How well do first-principles methods describe Co2CrAl (Fm-3m)?

Band gap: calculated: WC 0.00 eV; optB86b-vdW 0.00 eV; GGA-PBEsol 0.00 eV; GGA-PBE 0.00 eV; rSCAN 0.00 eV; r2SCAN+rVV10 0.00 eV; r²SCAN 0.00 eV; LDA 0.00 eV; HSE 0.00 eV; PBEsol+DMFT 0.00 eV; optB88-vdW 0.00 eV; PBEsol+SOC 0.00 eV | expt.: 0 eV (L2_1, metallic, no gap)
Net moment: calculated: WC 0.75 μB/atom; rSCAN 0.751 μB/atom; r²SCAN 0.75 μB/atom; LDA 0.75 μB/atom; GGA-PBE 0.75 μB/atom; HSE 0.75 μB/atom; optB86b-vdW 0.75 μB/atom; optB88-vdW 0.75 μB/atom; r2SCAN+rVV10 0.75 μB/atom; GGA-PBEsol 0.75 μB/atom; PBEsol+SOC 0.749 μB/atom | expt.: 0.388 μB (saturation moment per atom, at 4.2 or 5 K); 0.325 μB (saturation moment per atom, low temperature compared to Tc, SQUID magnetometry); 0.375 μB (saturation moment per atom, L2_1, polycrystal, annealed 1200 K, 24 h)
Lattice constant a: calculated: r²SCAN 5.665 Å; GGA-PBEsol 5.636 Å | expt.: 5.73 Å (L21 full Heusler); 5.727 Å (L2_1, polycrystal, annealed 1100 K, 24 h); 5.735 Å (L2_1); 5.74 Å (L21)
Resistivity at 300 K: calculated: GGA-PBEsol 120 μΩ cm | expt.: 57 μΩ cm (L2_1, polycrystal, annealed 1100 K)